DFT results

- Mg2Cd2HgSe5 [P3m1]: PBE volume per atom 28.9 A^3/atom
- Pb2SnS3 [P-3m1]: SevenNet-0 (machine-learned potential) volume per atom 26.4 A^3/atom
- Pt4Pd [C2/m]: MACE-MPA-0 (machine-learned potential) volume per atom 15.6 A^3/atom
- zinc-blende GaSb [#216]: PBEsol volume per atom 28.6 A^3/atom
- Zn$_6$SeTe$_5$ [#156]: PET-OMAD-S+D3(BJ) (machine-learned potential) volume per atom 26.1 A^3/atom
- BaPbZr2O6 [Amm2], at 12 GPa: r²SCAN volume per atom 13.8 A^3/atom
- LaCuSTe [P21/c], -1.5% biaxial strain in the (010) plane: PBEsol volume per atom 22.2 A^3/atom; vs measured: unstrained LaCuSTe (P21/c): volume = 23.46 Å³/atom (153 K, diffraction)
- L12 Pd$_3$Sc: PBE volume per atom 16.1 A^3/atom; vs measured: volume = 15.50 Å³/atom (diffraction)
- AlGaN$_2$ [#156], 38% unlike-species pairs, P3m1 ordering: PBEsol volume per atom 10.9 A^3/atom
- W$_2$VCN$_2$ [#156]: LDA volume per atom 9.5 A^3/atom
- tetragonal CsAuBr3 perovskite [I4/mmm]: LDA volume per atom 29.6 A^3/atom
- TiSnBa$_2$O$_6$ [#38], uniaxially strained by +0.5% along [001]: PBEsol volume per atom 13.5 A^3/atom
- rutile VO$_2$ [#136], uniaxially strained by -3.6% along [001]: PBEsol volume per atom 9.6 A^3/atom; vs measured: unstrained VO2 (P42/mnm): volume = 9.77 Å³/atom (diffraction)
- CdCl$_2$ [#225]: PET-MAD-S 1.6+D3(BJ) (machine-learned potential) volume per atom 22.7 A^3/atom; vs measured: CdCl2 (R-3m): volume = 24.94 Å³/atom (diffraction)
- Zr$_4$HfN$_5$ [#87], (100) plane strained biaxially by +1.2%: revPBE volume per atom 12.5 A^3/atom
- Zn$_{23}$Gd$_6$Ge [#225]: PBE+U volume per atom 18.1 A^3/atom